Within r2SCAN+rVV10, Cu2NiSn4 (space group #12) is found to have a volume per atom of 19 Å^3/atom.
Within r2SCAN, AlAu2 (space group #36) is found to have a volume per atom of 17 Å^3/atom.
Within PBEsol, CoNiSi2Yb (space group #22) is found to have a volume per atom of 14 Å^3/atom.
Within PBEsol, Ni5Si (space group P-62m) is found to have a volume per atom of 10 Å^3/atom.
Ir7Rh3 (space group #12) was studied in r2SCAN, where its volume per atom equals 14 Å^3/atom.
S3Sc5SeSi (space group #8) was studied in HSE12s, where its volume per atom equals 19 Å^3/atom.
Within rigid-ion Morse (force field), Ca5O6Zn (space group #12) is found to have a volume per atom of 13 Å^3/atom.
LuGe (space group P21/m) was studied in PET-OMat-S (machine-learned potential), where its volume per atom equals 21 Å^3/atom.
As measured, BaGeZn (P63/mmc) has a volume of 27.68 Å³/atom (diffraction). Within PBEsol, BaGeZn (space group #63) is found to have a volume per atom of 27 Å^3/atom.
Within bond-order (force field), Cd4Te5Zn (space group #8) is found to have a volume per atom of 33 Å^3/atom.
Within r2SCAN, Bi2MgNi2Zr (space group #122) is found to have a volume per atom of 20 Å^3/atom.
Co4Ga2NbTa (space group #123) was studied in MACE-MPA-0 (machine-learned potential), where its volume per atom equals 13 Å^3/atom.